Computed values

Calculations on CsRb3I4 (Pm-3m) with DFT (LDA) yield a volume of 47.0 Å³ per atom.
With PET-OMAD-S (machine-learned potential), we obtain for 2H delafossite silver aluminium oxide a volume of 11.0 Å³ per atom. In the lab, it shows a volume of 11.09 Å³/atom (diffraction).
Calculations on tetragonal ordered Sc₀.₅In₀.₅N (P4/nmm, no. 129) (2 + 2 superlattice) with DFT (LDA) yield a volume of 11.5 Å³ per atom.
With DFT (LDA), we obtain for Ti2MoCN2 (I4/mmm) a volume of 9.4 Å³ per atom.